Mg(H2PO4)2·4H2O (P-1): theory against experiment

### Volume
| source | value | notes |
|---|---|---|
| r2SCAN+rVV10 | 8.52 Å³/atom | calculated |
| lab | 8.97 Å³/atom | 300 K, diffraction |